Crystal & Symmetry & System & Theory & Remark & Result & expt. \\
\hline
NdHfGeTaO$_{8}$ & C2 & - & r2SCAN meta-GGA & 4f moments left out & net magnetic moment μ 0.0 μ_B/atom & - \\
(11-23)-oriented benitoite-type BaSi$_{4}$O$_{9}$ surface & - & - & r2SCAN meta-GGA & perhaps lowered by a distortion & surface formation energy 1.4 J m-2 & - \\
BeRh2O4 & Pnma & (310) surface & r2SCAN meta-GGA & - & surface formation energy 2.3 J m-2 & - \\
Al(PO$_{3}$NH$_{3}$)(SO$_{4}$) & P3 & - & r²SCAN+rVV10 & - & volumetric mass density 2.55 g cm⁻³; decomposition energy (negative if stable) 14 meV atom⁻¹; atomization energy per atom 4.80 eV per atom & - \\
Ti$_{2}$GeO$_{6}$ & Ibam & - & derived from HSE06, and from the study of self-trapping (r²SCAN, with the carrier's self-interaction removed), with any spin-orbit correction & - & calculated bandgap with any SOC correction, minus the depth of the electron polaron level 4.12 eV & - \\
SrRu2O6 & P-31m & - & r2SCAN meta-GGA & - & G-modulus 43 GPa; Young's modulus of elasticity 114 GPa & - \\
ordered HgIn$_{0.5}$Ga$_{0.5}$ & I-42d & face: (0 0 1) & a learned potential, on slabs that it relaxed and DFT didn't & - & average surface energy of the equilibrium crystal shape from slabs relaxed with a machine-learned potential rather than DFT 0.52 J m-2; area fraction of the dominant facet family in the Wulff shape (MLIP-relaxed slabs, no DFT relaxation) 52 %; equilibrium crystal shape (ECS) flatness (slabs relaxed by ML potential, not DFT) 1; elongation of the equilibrium crystal shape from slabs relaxed with a machine-learned potential rather than DFT 1.04; sphericity of the equilibrium crystal shape from slabs relaxed with a machine-learning potential rather than DFT 0.94; Wulff area fraction of {001} from slabs relaxed with a machine-learned potential and not with DFT 6 % & - \\
SrHf$_{6}$N$_{4}$S$_{4}$ & P2/m & - & r2SCAN meta-GGA & - & atomic volume 16 Å^3/atom & - \\
BaSrLaAlS$_{5}$ & Ima2 & - & an estimate of Ce³⁺'s light (PBEsol ΔSCF and a learned potential's force constants) & - & estimated Stokes shift for trivalent cerium 0.20 eV; estimated spectral width of each of the two luminescence bands of trivalent cerium at 300 K 175 meV & - \\
Ta$_{17}$Zn$_{5}$ & P2/m & - & DFT (PBEsol) & - & G-modulus 55 GPa; Young's modulus of elasticity 149 GPa & - \\
Zn$_{2}$BeSe$_{3}$ & Cc & - & r2SCAN meta-GGA & - & atomic volume 21 Å^3/atom & - \\
Na2PdSe2 & Immm & interstitial H & the study of a defect (r²SCAN+rVV10, against HSE06's band edges) & - & defect formation energy E$_{f}$ (E$_{F}$ at midgap, most favorable chemical potentials) 1.31 eV & - \\
K2SnCl4·H2O & Pnma & - & r²SCAN+rVV10 & - & bulk modulus K 17 GPa & - \\
(001)-oriented Ni$_{2}$IrGa$_{3}$ surface & Cmmm & spin polarization neglected & r2SCAN meta-GGA & - & workfunction 4.6 eV & - \\
VP$_{2}$O$_{7}$ & P-1 & - & r2SCAN meta-GGA & - & atomic volume 13 Å^3/atom & volume 13.61 Å³/atom (293 K, diffraction) \\
V$_{5}$Si$_{16}$ & C2 & - & r2SCAN meta-GGA & - & atomic volume 15 Å^3/atom & - \\
PbSnP4N8 & R3m & (11-20) surface & r²SCAN+rVV10 & - & E$_{vac}$ − E$_{VBM}$ 5.2 eV & - \\
HfNb$_{2}$C$_{2}$ & P-3m1 & - & r2SCAN meta-GGA & - & volumetric mass density 9.51 g cm⁻³; atomization energy per atom 7.59 eV per atom; density of states at the Fermi level 0.59 per eV per atom & - \\
GdCd7Zn8AsTe7Se8 & R3m & - & r²SCANh & - & net magnetic moment μ 0.2 μ_B/atom & - \\
VSb2I2 & P-3m1 & element: Sb & r2SCAN meta-GGA & - & average screening contribution to the Sb 3d5/2 shift 0.51 eV & - \\
KNaGe$_{2}$O$_{5}$ & P2$_{1}$/c & - & r2SCAN meta-GGA & - & self-trapping energy E$_{ST}$ of a hole 1.16 eV; depth of the in-gap state of the self-trapped hole 2.64 eV & - \\
K$_{2}$TiTe$_{3}$ & C2/m & - & HSE06 hybrid DFT & - & calculated min. direct gap 1.45 eV; calculated energy gap including spin-orbit interaction 1.17 eV & - \\
Cu$_{4}$FeIn$_{3}$Te$_{8}$ & P-4 & - & r2SCAN meta-GGA & - & volumetric mass density 5.93 g cm⁻³; atomization energy per atom 3.14 eV per atom & - \\
ordered Ga$_{0.8}$Al$_{0.2}$N & I-4m2 & - & r2SCAN meta-GGA & - & net magnetic moment μ 0.0 μ_B/atom & - \\
Hf$_{2}$ZrC$_{2}$N & P6$_{3}$/mmc & - & r2SCAN meta-GGA & - & enthalpy of formation -1.4 eV per atom & - \\
KBaHgS$_{2}$F & Pmmn & - & HSE06 hybrid DFT & - & calculated min. direct gap 2.19 eV & - \\
NaLiTi$_{7}$C$_{6}$N$_{2}$ & P3m1 & spin polarization neglected & r2SCAN meta-GGA & - & volumetric mass density 4.07 g cm⁻³; atomization energy per atom 6.30 eV per atom; density of states at the Fermi level 0.156 per eV per atom & - \\
ScPd$_{5}$Si & P4/mmm & - & r2SCAN meta-GGA & - & atomic volume 15 Å^3/atom & - \\
AuVO$_{3}$ & Pnma & - & r2SCAN meta-GGA & - & net magnetic moment μ 0.0 μ_B/atom & - \\
Se$_{16}$O$_{31}$ & C2 & - & r²SCAN+rVV10 & - & volumetric mass density 4.23 g cm⁻³; decomposition energy (negative if stable) 19 meV atom⁻¹; atomization energy per atom 3.53 eV per atom & - \\
(011)-oriented Cs$_{2}$CaCl$_{4}$ surface & Pnma & - & r2SCAN meta-GGA & perhaps lowered by a distortion & surface formation energy 0.1 J m-2 & - \\
InNbO3 & R-3 & - & HSE06 hybrid DFT & - & calculated bandgap 1.1 eV & - \\